K5PdO2Br in P4/mmm, neutral Br-on-Pd antisite, 36-atom cell
functional: HSE06
computed maximum bandgap in the neighbourhood of the Fermi energy: 1.313 eV
computed ε(lowest unoccupied) − ε(highest occupied): 0.000 eV
net spin magnetisation per cell: 1 μ_B
maximum site-projected spin moment: 0.022 μ_B

Ag2Bi2O2SSe in P4mm, Sb-for-Bi substitution (site 2 of 2), 1 in 8
functional: vdW-DF2
computed maximum bandgap in the neighbourhood of the Fermi energy: 0.538 eV
computed ε(lowest unoccupied) − ε(highest occupied): 0.538 eV

Cs2TeOF4 in Cmcm, Se substituting for Te, 1 in 4
functional: DD-r²SCANH
computed maximum bandgap in the neighbourhood of the Fermi energy: 8.919 eV
computed ε(lowest unoccupied) − ε(highest occupied): 8.919 eV

Ba2TiSnO6 in Amm2
functional: DD-RSH-CAM
computed maximum bandgap in the neighbourhood of the Fermi energy: 5.019 eV
computed ε(lowest unoccupied) − ε(highest occupied): 5.019 eV

La2AgP2O in C2/m
functional: HSE06
computed maximum bandgap in the neighbourhood of the Fermi energy: 0.591 eV
computed ε(lowest unoccupied) − ε(highest occupied): 0.591 eV

wurtzite indium phosphide in P6_3mc, Ti-for-In substitution, 1 in 24
functional: r²SCAN+rVV10
remark: doubtful: the run may have ended in a false, metastable or unconverged electronic or spin state
computed maximum bandgap in the neighbourhood of the Fermi energy: 0.976 eV
computed ε(lowest unoccupied) − ε(highest occupied): 0.000 eV
experimental value: InP (P63mc): band gap 1.42 eV (nanostructure, 300 K, photoluminescence)

ordered Mg0.5Zn0.5MoN2 in P-3m1, C-for-N substitution (next to 3 Mg and 3 Mo), 1 in 16
functional: r²SCAN+rVV10
computed maximum bandgap in the neighbourhood of the Fermi energy: 0.566 eV
computed ε(lowest unoccupied) − ε(highest occupied): 0.000 eV

YTl2InBr6 in R3, Pb substituting for Tl (site 2 of 2), 1 in 6
functional: HSE06
computed maximum bandgap in the neighbourhood of the Fermi energy: 1.813 eV
computed ε(lowest unoccupied) − ε(highest occupied): 1.113 eV
net spin magnetisation per cell: 1 μ_B
maximum site-projected spin moment: 0.239 μ_B

alpha-PbO2-type germanium dioxide in Pbcn, Au-for-Ge substitution, 1 in 16
functional: r²SCAN
remark: doubtful
computed maximum bandgap in the neighbourhood of the Fermi energy: 1.053 eV
experimental value: undoped GeO2 (rutile, P42/mnm): band gap 4.68 eV

InGa2B2As5 in R3m, Al-for-B substitution (site 2 of 2), 1 in 8
functional: HISS
computed maximum bandgap in the neighbourhood of the Fermi energy: 0.424 eV
computed ε(lowest unoccupied) − ε(highest occupied): 0.424 eV

ordered Cd0.4Zn0.6S in Cm, Al-for-Cd substitution (site 2 of 2), 1 in 6
functional: HSE06
computed maximum bandgap in the neighbourhood of the Fermi energy: 2.583 eV
computed ε(lowest unoccupied) − ε(highest occupied): 0.000 eV

Zr2Sn2PtS10 in P3m1, neutral S vacancy defect (site 7 of 10), 45-atom cell
functional: r²SCAN0
computed maximum bandgap in the neighbourhood of the Fermi energy: 2.142 eV
computed ε(lowest unoccupied) − ε(highest occupied): 2.142 eV

ordered Sn1.5Si1.5N4 in C2
functional: r²SCAN
computed maximum bandgap in the neighbourhood of the Fermi energy: 1.745 eV
computed ε(lowest unoccupied) − ε(highest occupied): 1.745 eV

ordered Cd0.75Zn0.25S0.25Se0.75 in Pm
functional: r²SCAN
computed maximum bandgap in the neighbourhood of the Fermi energy: 1.130 eV
computed ε(lowest unoccupied) − ε(highest occupied): 1.130 eV

Ag2BiSbSe4 in Imma
functional: HISS
computed maximum bandgap in the neighbourhood of the Fermi energy: 0.875 eV
computed ε(lowest unoccupied) − ε(highest occupied): 0.875 eV

Cd8S3Se3Te2 in Pm, neutral Se-on-S antisite (site 1 of 2), 32-atom cell
functional: DD-PBE0
computed maximum bandgap in the neighbourhood of the Fermi energy: 1.327 eV
computed ε(lowest unoccupied) − ε(highest occupied): 1.327 eV